Calculated properties

Q: What does r2SCAN give for La2FeAlO6(11-20) surface in R-3, rhombohedral (11.1 Å thick film) (remark: not the ground state)?
A: The IP is 5.5 eV.

Task: estimate the PBE result for ZnSiSb2(11-20) surface in R3m, rhombohedral (8.6 Å thick film).
Answer: IP 4.6 eV

Q: What does PBEsol give for the (010) surface of Mg3CdO4 in C2/m (4.6 Å film)?
A: The IP is 4.0 eV.

Q: What does PBEsol give for YNbO4(0 0 1) surface in P2/c, monoclinic (7.9 Å thick film)?
A: The IP is 7.2 eV.

Task: estimate the PBE result for CaMgTe2(11-20) surface in P3m1, trigonal (7.1 Å thick film).
Answer: IP 4.6 eV

Task: estimate the LDA result for a 2D sheet of ZrNBr in Pmmn, orthorhombic (2 layers thick).
Answer: IP 6.6 eV

Task: estimate the MS2 result for BN(1 1 0) surface in F-43m, cubic (5.1 Å thick film).
Answer: IP 6.7 eV

Q: What does PBEsol give for the (11-20) surface of In2GaPAs2 in P3m1 (6.2 Å film)?
A: The IP is 5.0 eV.

Q: What does optB86b-vdW give for a 2D sheet of WMo2S6 in Cm, monoclinic (1 ML)?
A: The IP is 6.0 eV.

Task: estimate the PBE result for SnO2(1 1 0) surface in I-42d, tetragonal (8.3 Å thick film).
Answer: IP 8.0 eV
In the lab, SnO2 (P42/mnm) shows an ionisation energy of 8.6 eV.

Q: What does PBE+D3 give for aragonite-type LaBO3(0 1 0) surface (10.2 Å thick film)?
A: The IP is 6.2 eV.

Task: estimate the PBEsol result for 15R-ZnS(11-20) surface (3.8 Å thick film).
Answer: IP 6.1 eV
Experiment gives ZnS (phase not stated) an ionisation energy of 7.5 eV.

Q: What does r2SCAN give for the (11-20) surface of MgSnCS in R3m (5.7 Å film)?
A: The IP is 3.6 eV.

Task: estimate the LDA result for a 2D sheet of SnS2.
Answer: IP 6.9 eV

Q: What does PBE give for A-type Sc2O3(10-11) surface (10.3 Å thick film)?
A: The IP is 2.4 eV.

Q: What does HSE06@PBE give for vacancy-ordered double perovskite Rb2TeCl6(1 1 1) surface in Fm-3m, cubic (12.2 Å thick film)?
A: The IP is 6.6 eV.

Task: estimate the HSE06 result for hexagonal LaCl3(10-10) surface (13.2 Å thick film).
Answer: IP 8.6 eV

Q: What does LDA give for a sheet of BiSbSeTe2 in R3m (3 layers) (remark: doubtful)?
A: The IP is 5.0 eV.

Task: estimate the PBEsol result for ZnGeN2(11-20) surface in R3m, rhombohedral (9.5 Å thick film).
Answer: IP 5.4 eV

Q: What does r2SCAN give for CdSb(0 1 0) surface in Pbca, orthorhombic (8.3 Å thick film)?
A: The IP is 4.7 eV.

Q: What does revPBE+D3(BJ) give for GeSiO4(0 0 1) surface in P2_1/c, monoclinic (9.4 Å thick film)?
A: The IP is 7.1 eV.

Q: What does rev-vdW-DF2 give for a 2D sheet of AgNO2 in Imm2, orthorhombic (3 layers thick)?
A: The IP is 6.7 eV.

Q: What does PBE give for the (110) surface of zinc-blende CdTe in F-43m (11.5 Å film)?
A: The IP is 5.2 eV.
Experimentally, it has an ionisation energy of 5.8 eV ((110) face).

Task: estimate the LDA result for a 2D sheet of Li2Mo6P3Cl3 in Pm, monoclinic (1 ML) (remark: doubtful).
Answer: IP 4.2 eV

Task: estimate the LDA result for a sheet of Hf3ZrSe8 in P-3m1 (1 layer).
Answer: IP 5.7 eV

Task: estimate the HSE06@PBE result for a (001)-oriented film of GeO2 (about 7 Å thick, with tin in place of the outermost germanium).
Answer: IP 7.1 eV

Q: What does vdW-DF give for AlScGaN3(1 1 0) surface in I4mm, tetragonal (8.6 Å thick film)?
A: The IP is 4.1 eV.

Task: estimate the PBE result for Ge2N2O(1 1 0) surface in Imm2, orthorhombic (5.9 Å thick film).
Answer: IP 6.4 eV

Q: What does PBE give for NaLiAl2S4(11-20) surface in P3m1, trigonal (3.8 Å thick film)?
A: The IP is 6.1 eV.

Q: What does HSE03 give for P_As^0 (site 2 of 3) in a sheet of Si2AsP (36-atom host supercell) (remark: doubtful)?
A: The IP is 6.0 eV.

Task: estimate the HSE06@PBE result for a 2D sheet of InGaSSe in Cm, monoclinic (1 ML) (remark: doubtful).
Answer: IP 6.4 eV

Q: What does PBE give for a sheet of α-SnSe in Pnma (3 layers)?
A: The IP is 4.5 eV.
Measurements on SnSe (orthorhombic (GeS-type, Pnma)) find an ionisation energy of 4.92 eV ((100) face, XPS secondary cut-off).